DFT results

At the r²SCAN level, Al4Ba (space group I4/mmm, no. 139) shows an average volume per atom of 23.6 Å³ per atom.
At the optB86b-vdW level, AsGe (space group R3m, no. 160) shows a net spin moment of 0.00 μ_B/atom.
At the r²SCAN level, BeLaSi3Th (space group Imm2, no. 44) shows a ρ(300 K) of 19.0 uOhm cm.
Experiment gives AgCaSb (Pnma) a volume of 24.75 Å³/atom (diffraction). At the a learned potential, at 300 K with vibrations, on a structure that the potential relaxed and DFT didn't level, AgCaSb (space group Pnma, no. 62) shows a mean atomic volume at room temperature from a machine-learned force field with lattice vibrations of 24.72 Å³ per atom.